Computed values

Formula & Symmetry & lab value & Method & Remark & Highest-frequency Γ mode without LO–TO splitting [cm-1] \\
\hline
monoclinic BaMoO$_{4}$ & P2$_{1}$/m & BaMoO4 (I41/a): highest zone-centre phonon 892 cm⁻¹ (spontaneous Raman) & r2SCAN meta-GGA & has imaginary modes; without LO-TO splitting & 919 \\